1. D022 Ga3Nb, -0.8% [001] uniaxial strain: PET-OMat-S (machine-learned potential) mean atomic volume 16 Å³ per atom [observed: unstrained Ga3Nb (I4/mmm): volume = 15.69 Å³/atom (diffraction)]
2. Ga5SbAs4 [I-4m2]: AM05 mean atomic volume 24 Å³ per atom
3. ordered HgS0.4Se0.2Te0.4 [R3m]: PET-OMat-S (machine-learned potential) mean atomic volume 32 Å³ per atom
4. AuBa2As [Fm-3m]: r²SCAN+D3(BJ) mean atomic volume 31 Å³ per atom
5. ordered Ca2Si0.5Ge0.5O4 [F222]: PBEsol mean atomic volume 13 Å³ per atom
6. Ga4As2BiP [I-4], -0.8% equibiaxial strain in (110): AM05 mean atomic volume 24 Å³ per atom
7. Co2Sc3Hf [Fmm2]: HSEsol mean atomic volume 18 Å³ per atom
8. In3Ni2 [P-3m1], +2% equibiaxial strain in (11-20): HSE06 mean atomic volume 18 Å³ per atom [observed: unstrained In3Ni2 (P-3m1): volume = 17.65 Å³/atom (diffraction)]
9. In2O3 [Pbcn]: r²SCAN+D3(BJ)+SOC mean atomic volume 12 Å³ per atom [observed: In2O3 (R-3c): volume = 12.61 Å³/atom (diffraction)]
10. Mg4KSb3 [R-3m], +1% equibiaxial strain in (0001): r2SCAN mean atomic volume 31 Å³ per atom
11. Ir5Re [Cmmm]: PBEsol (remark: doubtful: it relaxed to a cell whose proportions differ from the given one's by over 8%) mean atomic volume 14 Å³ per atom
12. YPtAuAg [I-4m2]: r²SCAN+rVV10 mean atomic volume 18 Å³ per atom
13. ScZn2 [P6/mmm]: HSEsol mean atomic volume 17 Å³ per atom
14. ordered ZnSn0.5Si0.5O3 [R3]: PBEsol mean atomic volume 10 Å³ per atom
15. kesterite-type SnZnCu2Se4: PBE0-1/3 mean atomic volume 23 Å³ per atom [observed: SnZnCu2Se4 (I-42m): volume = 22.93 Å³/atom (diffraction)]
16. stannite-type MnCu2GeSe4: PET-OMat-S (machine-learned potential) mean atomic volume 23 Å³ per atom